formula	space group	system	measured	method	remark	result
Mg3CdZn4O8	Pm	-	-	MACE-MPA-0 (machine-learned potential)	-	volume per atom 13 Å3/atom
Ni3Pd2Co	C2, #5	-	-	EAM (force field)	-	lowest q = 0 optical phonon frequency ν_opt (minus sign if imaginary) 83.83 1/cm
Cd2SnSe2Te	P3m1, #156	-	-	LDA	-	volume per atom 25 Å3/atom
NbInBa2O6	P4/mmm, #123	+1% biaxial strain in the (001) plane	-	PBEsol	without LO-TO splitting	top zone-centre optical mode 748 1/cm
Ir2GeSi	P21, #4	-	-	PBE	-	volume per atom 14 Å3/atom
HgMgNF	P3m1, #156	-	-	SevenNet-0 (machine-learned potential)	without LO-TO splitting	top zone-centre optical mode 545 1/cm
NiZrGe2Si2	C2, #5	-	-	PBEsol	-	theoretical density 6.313 g/cm3; mean nearest-neighbor separation 2.577 Å; a-axis lattice constant 5.045 Å; lattice parameter b 8.207 Å; cell parameter along the c axis 5.070 Å; conventional-cell β 118.3 degrees
Rh2ZnGe3	Fmm2	on the lattice of Rh2CdGe3	-	AM05	-	D(E) averaged from about 0.2 eV below to about 0.2 eV above E_F 0.449 states/eV per atom
wurtzite CuCl	P63mc, #186	-2% uniaxial strain along [1-100]	unstrained CuCl (F-43m): band gap = 3.5 eV (direct, approximate)	HSE06	-	calculated lowest direct band-gap energy E_dir 2.375 eV
GeSi4C5	Cm, #8	at 12 GPa	-	PET-OMat-S (machine-learned potential)	-	volume per atom 10 Å3/atom
CaGe2O5	P-1, #2	-1.5% uniaxial strain along [010]	unstrained CaGe2O5 (P-1): volume = 11.35 Å³/atom (diffraction)	PBE	-	volume per atom 12 Å3/atom
ReMoS4	-	sheet, +0.5% uniaxial strain in its plane, at right angles to a shortest lattice vector	-	PBE	-	vacuum work function 4.5 eV